| Crystal | Symmetry | Case | Theory | Remark | Atomic volume [Å³/atom] | lab value |
|---|---|---|---|---|---|---|
| monoclinic Ge2BiSc3Te8 | Pm | +1% uniaxial strain along [010] | r2SCAN+rVV10 | - | 31 | - |
| CClN | Imm2 | - | r2SCAN+D3(BJ) | doubtful | 22 | CClN (Pmmn): volume 21.63 Å³/atom (diffraction) |
| tetragonal Sc2Pd2Pb | P4/mbm | +3% biaxial strain in the (110) plane | HSE03 | - | 20 | - |
| tetragonal TaPd | P4/nmm | +1.5% biaxial strain in the (001) plane | r²SCAN | - | 17 | - |